{"formula": "orthorhombic NbTiV2Si4", "sg": "No. 47", "case": "under biaxial strain of -1% in the (010) plane", "xc": "DFT (PBEsol)", "lattice constant a [Å]": 3.377, "lattice constant b [Å]": 4.354, "lattice constant c [Å]": 7.386, "density [g/cm³]": 5.427, "mean distance to the nearest neighbour [Å]": 2.471, "shortest distance from Nb to its first shell of neighbours [Å]": 2.577}
{"formula": "ZrO2", "sg": "P42/nmc", "xc": "DFT (PBE)", "lowest optical phonon at the zone centre (negative if imaginary) [cm⁻¹]": 82.84}
{"formula": "hexagonal Os", "sg": "No. 194", "case": "uniaxial [11-20] strain of +1%", "xc": "PET-OMat-S (machine-learned potential)", "energy relative to the unstrained cell [meV/atom]": 2.514, "uniaxial stress, positive in tension [GPa]": 5.449}
{"formula": "Pt", "sg": "Fm-3m", "measured": "shear modulus = 60.9 GPa (fcc, 298 K, annealed), Young's modulus = 168 GPa (isotropic), C11 = 347 GPa (fcc), C12 = 250.7 GPa (single crystal, 300 K), C44 = 76.5 GPa (single crystal, 300 K), Poisson's ratio = 0.38 (fcc, commercial purity)", "xc": "SevenNet-l3i5 (machine-learned potential)", "shear modulus (Hill average) [GPa]": 56.77, "Young's modulus (Hill average) [GPa]": 158.2, "elastic constant C11 [GPa]": 295.2, "elastic constant C12 [GPa]": 224.1, "elastic constant C44 [GPa]": 77.66, "Poisson's ratio (Hill average)": 0.394}
{"formula": "SnGeS2Se2", "case": "freestanding sheet, -1% uniaxial strain along the shortest lattice vector", "xc": "WC", "computed smallest direct gap [eV]": 0.313}
{"formula": "tetragonal Rh2Ni3Al10", "sg": "No. 123", "xc": "PET-OMat-S (machine-learned potential)", "volume [Å³/atom]": 15.9}
{"formula": "trigonal Hf2SSe3", "sg": "No. 164", "measured": "Hf2SSe3 (alloy, P-3m1): band gap = 1.35 eV (300 K, optical absorption edge)", "xc": "HSE06@PBE", "computed smallest direct gap [eV]": 2.133}
{"formula": "D019 Ti3Ga", "sg": "No. 194", "measured": "volume = 16.54 Å³/atom (diffraction)", "xc": "DFT (PBEsol)", "volume [Å³/atom]": 15.8}
{"formula": "4H-SnS2", "sg": "P63mc", "measured": "SnS2 (CdI2 type, P-3m1): smallest direct gap = 2.88 eV (single crystal, forbidden direct transitions, optical absorption)", "xc": "r²SCAN+D3(BJ)", "computed smallest direct gap [eV]": 1.893}
{"formula": "2H delafossite CuInO2", "xc": "hybrid DFT (HSE06)", "computed band gap [eV]": 1.67}
{"formula": "trigonal ZrHf2S4Se2", "sg": "No. 156", "case": "under biaxial strain of +0.5% in the (0001) plane", "xc": "PET-MAD-S 1.6+D3(BJ) (machine-learned potential)", "energy relative to the unstrained cell [meV/atom]": 0.579, "mean in-plane stress, positive in tension [GPa]": 0.759}
{"formula": "trigonal Sn3SeTe2", "sg": "No. 164", "case": "-2.25% (0001) biaxial strain, out-of-plane dimension fixed", "xc": "DFT (PBEsol)", "remark": "without LO-TO splitting", "highest zone-center phonon [cm-1]": 152}
{"formula": "alpha-cristobalite GeO2", "sg": "No. 92", "measured": "GeO2 (rutile, P42/mnm): highest zone-centre phonon = 870 cm⁻¹ (single crystal, B2g, Raman)", "xc": "PET-OMat-S (machine-learned potential)", "remark": "without LO-TO splitting", "highest zone-center phonon [cm-1]": 890}
{"formula": "trigonal HgMnS2", "sg": "No. 156", "case": "cell parameters taken from HgZnS2", "xc": "DFT (PBE)", "remark": "without LO-TO splitting", "highest zone-center phonon [cm-1]": 300}
{"formula": "B2 CsF", "measured": "CsF (Fm-3m): bulk modulus = 25 GPa (295 K, average of room-temperature measurements in Landolt-Börnstein)", "xc": "DFT (r2SCAN)", "bulk modulus [GPa]": 32}
{"formula": "NiV2", "sg": "Fm-3m", "xc": "SevenNet-0 (machine-learned potential)", "remark": "without LO-TO splitting", "highest zone-center phonon [cm-1]": 257}